Simulation summary

compound; space group; case; experiment; functional; calculated band gap [eV]
Ba2AuSb; R-3m; -; -; DFT-HSE06; 0.98
tetragonal PtNi2Al3; P4/mmm; -; -; HSEsol; 0.00
tetragonal PtS; P42/mmc; uniaxial strain ε = -1% along [100]; PtS (tetragonal, B17, P42/mmc): band gap 0.64 eV (polycrystal, thermal gap, p-type); evGW0@r2SCAN; 1.35
tetragonal ordered In0.8Ga0.2N; I-4; -; In0.8Ga0.2N (alloy, P63mc): band gap 0.98 eV (film, 10 K, photoluminescence); PBEsol0+SOC; 1.59
cubic IrPdCuAl; F-43m; +1% [110] uniaxial strain, lateral dimensions fixed; -; DFT-HSE06; 0.00
cubic ScNiCuAl; F-43m; -; -; DFT-HSE06; 0.00
orthorhombic NbRu4Al3; Pmmm; -; -; SCAN; 0.00
monoclinic SiP; C2/m; -; SiP (Cmc21): band gap 1.71 eV; vdW-DF3-opt2; 0.79
rhombohedral SnS2; R-3m; with the lattice vectors of ZrS2; unstrained SnS2 (hexagonal, P-3m1): band gap 2.3 eV; DFT-HSE06; 1.92
rhombohedral Y4S; R-3m; -; -; DFT-PBEsol; 0.00
tetragonal Y4Sc; I4/m; -; -; DFT-HSE06; 0.00
tetragonal ordered CdS0.25Se0.5Te0.25; I-4; -; -; DFT-r2SCAN; 1.08
perovskite LaLuO3; -; +1% biaxial strain parallel to (001); unstrained LaLuO3 (perovskite, Pnma): optical gap 5.6 eV; ωB97X; 11.38
fluorite-type BaBr2; -; -; -; DFT (LDA); 4.40
trigonal Pt3Cd2Cu; P-3m1; with the lattice vectors of Pt3Ag2Cu; -; HSEsol; 0.00
monoclinic CsAlSe3; Cc; +1.6% biaxial strain parallel to (001); -; DFT-HSE06; 2.85